DFT results

| crystal | symmetry | system | observed | theory | remark | result |
|---|---|---|---|---|---|---|
| Ti2Cu3 | I4/mmm | - | volume 13.77 Å³/atom (diffraction) | PET-OMat-S (machine-learned potential) | - | volume per atom 13.9 Å³ per atom |
| NaLaIn2Cl6 | #146 | - | - | MACE-MPA-0 (machine-learned potential) | without LO-TO splitting | top zone-centre optical mode 239 cm-1 |
| zinc telluride | #181 | - | ZnTe (F-43m): volume 28.22 Å³/atom (diffraction) | r2SCAN | - | volume per atom 25.7 Å³ per atom |
| Y3SbO6 | #148 | - | - | PBEsol | - | bulk modulus K 143 GPa |
| HfSnPt2S8 | #10 | - | - | rVV10 | - | volume per atom 21.2 Å³ per atom |
| Pt2In | Fm-3m | at 15 GPa | - | sX-LDA | - | density of electronic states g(E) within roughly 0.2 eV on either side of the Fermi level 0.154 states/eV per atom; average band velocity magnitude at EF 16.11 10⁵ m/s |
| C28H26Ge2 | #2 | - | - | PBEsol+D3(BJ) | doubtful | directionally averaged hole effective mass (harmonic mean) 4.104 mₑ |
| SiSn | I-4 | -1.6% biaxial strain in the (001) plane | - | BEEF-vdW | - | electron band mass 0.13 mₑ |
| FeIr3Ga2 | P4/mmm | +1% biaxial strain in the (110) plane | - | r2SCAN | - | density of electronic states g(E) within roughly 0.2 eV on either side of the Fermi level 0.291 states/eV per atom; near-EF spin polarization -33.27 %; largest atomic spin magnetic moment 3.357 μB |
| Ca3Ga4Si2 | #12 | uniaxially strained by -2% along [100] | - | r2SCAN | - | volume per atom 21.7 Å³ per atom |
| HfFeRhTl | #216 | - | - | PBEsol | - | minimum optical phonon frequency ω_min at the Γ point (imaginary modes negative) 137.4 cm-1 |
| TiRu6Al5 | #65 | - | - | PBEsol | - | volume per atom 13.4 Å³ per atom |
| PbHgSe2 | #123 | - | - | BEEF-vdW | - | volume per atom 28.9 Å³ per atom |
| V2In3O9 | #4 | - | - | r2SCAN | - | net magnetization 0.07 μ_B/atom |
| Heusler ScPt2Al | - | - | - | r2SCAN | - | ΔEf -1.19 eV per atom |
| Ba3Mg3In2Ga | #189 | (11-20)-plane biaxial strain: +2% | - | r2SCAN+SOC | - | density of electronic states g(E) within roughly 0.2 eV on either side of the Fermi level 0.847 states/eV per atom; energy difference ΔE with respect to the unstrained lattice 3.419 meV per atom; average in-plane stress (σxx + σyy)/2 (tensile > 0) 0.854 GPa |